Computed values

Crystal & Space group & Case & Method & Remark & Result & expt. \\
\hline
cubic NaClO3 & - & - & PET-OMATPES (a learned potential that was trained on r²SCAN), at its own relaxed structure and not DFT's & - & formation energy -0.7 eV/atom & formation enthalpy -365.8 kJ/mol, or -0.7583 eV/atom (298 K) \\
α-CaB4O7 & - & - & DFT-PBE & - & lattice constant a 7.944 Å; lattice constant b 9.938 Å; lattice constant c 14.569 Å; cell angle β 120.69 degrees & - \\
wurtzite ZnS & P63mc & - & vdW-DF3-opt2 & - & bulk modulus 74 GPa & bulk modulus 76.4 GPa (single crystal) \\
tetragonal ErPO4 & I41/amd & - & r²SCAN+D4 & - & lattice constant a 6.815 Å; lattice constant c 5.963 Å & a = 6.863, c = 6.007 Å (zircon) \\
AlB2-type MgB2 & P6/mmm & - & revPBE & - & volume 10 Å³/atom & volume 9.68 Å³/atom (diffraction) \\
cubic SrTiO3 & Pm-3m & - & rVV10 & without LO-TO splitting & highest zone-center phonon 521 cm-1 & highest zone-centre phonon 546 cm⁻¹ (cubic perovskite, earlier experimental reports) \\
orthorhombic NaNO2 & Imm2 & - & r²SCAN+D4 & the highest of several in any direction & LO phonon at Γ 1387 cm⁻¹ & - \\
chalcopyrite ZnSiAs2 & - & - & PBE0 & of the electrons alone, at long wavelengths & refractive index 3.17; birefringence 0.0207 & refractive index 3.1 (experimental value quoted from a compilation) \\
Fe2Mo3O8 & P63mc & - & PBE+U & in its own antiferromagnetic order & magnetic moment 0.0 μB/atom & - \\
monoclinic MnWO4 & P2/c & - & revPBE+D3 & D3 may have made this false; the highest polar mode's & TO phonon at Γ 789 cm⁻¹ & - \\
orthorhombic NiSO4 & Cmcm & - & DFT-PBE & - & volume 11 Å³/atom & volume 10.68 Å³/atom (diffraction) \\
orthorhombic perovskite LaInO3 & - & - & PBE0 & - & calculated least direct gap 5.06 eV & - \\
Na2O & Fm-3m & - & AM05 & - & calculated least direct gap 1.99 eV & - \\
perovskite KCuF3 & I4/mcm & - & PBE0 & the highest of several in any direction & LO phonon at Γ 547 cm⁻¹ & - \\
KV2O4(IO3)3 & Ima2 & - & r²SCAN0 & - & formation energy -1.2 eV/atom & - \\
paraelectric SbSI & Pnma & on the r2SCAN+rVV10 structure & r²SCAN with spin-orbit coupling, by independent particles and with the shift to HSE06's gap, at long wavelengths & - & refractive index 3.11; birefringence 0.670 & SbSI (phase not stated): refractive index 3.2 (middle principal value) \\
A15 V3Ga & - & - & OFR2 & - & volume 13 Å³/atom & - \\
LaRhO3 & Pnma & - & BEEF-vdW & - & lattice constant a 5.870 Å; lattice constant b 7.971 Å; lattice constant c 5.564 Å & a = 3.94 Å (perovskite type, on the paper's own axes) \\
Tb4GaSbS9 & Aea2 & - & DFT-PBE & - & lattice constant a 13.585 Å; lattice constant b 13.923 Å; lattice constant c 14.250 Å & a = 13.53, b = 13.85, c = 14.05 Å (293 K, diffraction, on the paper's own axes) \\
tetragonal BaMn2As2 & I4/mmm & - & SCAN & - & volume 23 Å³/atom & - \\
tetragonal HgCl & I4/mmm & structure relaxed with r2SCAN+rVV10 & r²SCAN with spin-orbit coupling & - & calculated band gap 2.7 eV & band gap 3.5 eV \\
Heusler Co2MnSi & Fm-3m & - & vdW-DF3-opt2 & - & volume 11 Å³/atom & volume 11.09 Å³/atom (diffraction) \\
tetragonal Cr5Ge3 & I4/mcm & - & B3LYP & in its own antiferromagnetic order & magnetic moment 0.0 μB/atom & - \\
cubic CsPbCl3 & Pm-3m & on the r2SCAN+rVV10 structure & G0W0 from r²SCAN, plus r²SCAN's shift by spin-orbit coupling & - & calculated band gap 2.5 eV & - \\
O'3-NaNiO2 & C2/m & - & DFT-PBE & - & bulk modulus 108 GPa & bulk modulus 119.6 GPa (monoclinic Jahn-Teller distorted layered, 290 K, high-pressure neutron powder diffraction) \\
kotoite-type Mg3(BO3)2 & - & - & DFT (LDA) & - & lattice constant a 4.456 Å; lattice constant b 5.309 Å; lattice constant c 8.329 Å & a = 4.497, b = 5.398, c = 8.416 Å (diffraction, on the paper's own axes) \\
B2 YIr & Pm-3m & - & r²SCAN+D3 & - & volume 20 Å³/atom & volume 19.65 Å³/atom (diffraction) \\
orthorhombic Rh2Si & Pnma & - & hybrid DFT (HSE06) & - & formation energy -0.9 eV/atom & - \\
Na & Im-3m & - & AM05 & - & volume 37 Å³/atom & volume 37.71 Å³/atom (5 K, diffraction) \\
half-Heusler TiCoSn & - & - & DFT (r2SCAN) & - & lattice constant a 5.933 Å & a = 5.997 Å (C1_b half-Heusler, 298 K) \\
A15 Cr3Ga & Pm-3n & - & rev-vdW-DF2 & - & spin moment of Cr 0.00 μB & - \\
ZnCo2O4 & Fd-3m & - & rVV10 & - & lattice constant a 8.198 Å & a = 8.047 Å (spinel) \\